DFT results

According to r2SCAN, Ta2Se3 (P21/m) has a volume per atom of 20.3 Å³/atom.

At the PBEsol level, FeCoSe3 (Cmc21) shows a volume per atom of 15.4 Å³/atom.

At the r2SCAN level, Mn2Mo (C2/m) (remark: doubtful) shows a volume per atom of 14.2 Å³/atom.

When unstrained Cr (Im-3m) is measured, the volume is 11.99 Å³/atom (diffraction). At the OFR2 level, alpha-chromium (biaxial ε_∥ = -1%, (001) plane) shows a volume per atom of 10.9 Å³/atom.

At the MACE-MPA-0 (machine-learned potential) level, CoCuS2 (P63/mmc, No. 194) shows a volume per atom of 16.0 Å³/atom.

According to HSE06, PdZrGe (P-6m2, No. 187) has a volume per atom of 17.1 Å³/atom.

At the r2SCAN level, AgCa2Ge2 (C2/m, No. 12) shows a volume per atom of 22.9 Å³/atom.

According to PBEsol, InAgSTe (R3m, No. 160) has a volume per atom of 28.6 Å³/atom.

According to GFN1-xTB (tight binding), B4P3As (I-42m) (-2% uniaxial strain along [001]) has a volume per atom of 12.1 Å³/atom.

According to HSE06, Al3Ga3In2P8 (P3m1, No. 156) has a volume per atom of 21.7 Å³/atom.

According to AM05, Co7Al (Fm-3m) (+2.25% biaxial strain in the (001) plane) has a volume per atom of 10.6 Å³/atom.

According to PBEsol, Sr2BaO3 (Immm, No. 71) (Immm configuration) has a volume per atom of 18.1 Å³/atom.

According to HSE06+D3, C3BrN (P21/m, No. 11) has a volume per atom of 20.4 Å³/atom.

According to MACE-MPA-0 (machine-learned potential), CdMnS2 (Cm) (-0.5% biaxial strain in the (100) plane) has a volume per atom of 24.2 Å³/atom.

According to PBEsol, Li2GeTe3 (P1, No. 1) has a volume per atom of 27.3 Å³/atom.

According to MACE-MPA-0 (machine-learned potential), PtSiS (Pca21, No. 29) has a volume per atom of 16.7 Å³/atom.

According to PBEsol, AlHfZr4N6 (C2/m, No. 12) (biaxial ε_∥ = +0.5%, (001) plane) has a volume per atom of 12.6 Å³/atom.

At the PBEsol+D3 level, HgMgRb2F6 (Fm-3m, No. 225) shows a volume per atom of 15.6 Å³/atom.

At the r2SCAN level, WYAs3 (P21/m, No. 11) (biaxial ε_∥ = -0.5%, (001) plane) shows a volume per atom of 30.0 Å³/atom.

Measurements on unstrained In4Te3 (Pnnm) find a volume of 31.62 Å³/atom (diffraction). At the PET-OMat-S+D3(BJ) (machine-learned potential) level, In4Te3 (Pnnm) (-3% biaxial strain in the (100) plane) shows a volume per atom of 30.4 Å³/atom.

At the r2SCAN level, YLa2O2 (I4/mmm, No. 139) shows a volume per atom of 29.5 Å³/atom.

At the MACE-MPA-0 (machine-learned potential) level, NaTaO2 (P63/mmc) shows a volume per atom of 11.0 Å³/atom.

According to MS2, CdCu2SiSe3Te (Cm, No. 8) has a volume per atom of 23.3 Å³/atom.

According to r2SCAN, La2RhIn4Si2 (I4/mmm) has a volume per atom of 24.0 Å³/atom.